Calculated properties

Within an optimally tuned hybrid with spin-orbit coupling, LuYO3 (P63/mmc) is found to have a computed band gap of 5.71 eV.

rhombohedral AlLaO3 was studied in r2SCAN meta-GGA, where its computed band gap equals 4.39 eV. Experiment gives AlLaO3 (R-3c) a band gap of 5.6 eV (single crystal, optical measurement).

Within r2SCAN+rVV10, In3ClF2 (No. 11) is found to have a computed band gap of 0.00 eV.

Within DD-r2SCANH, MgS2 (No. 205) is found to have a computed band gap of 4.13 eV.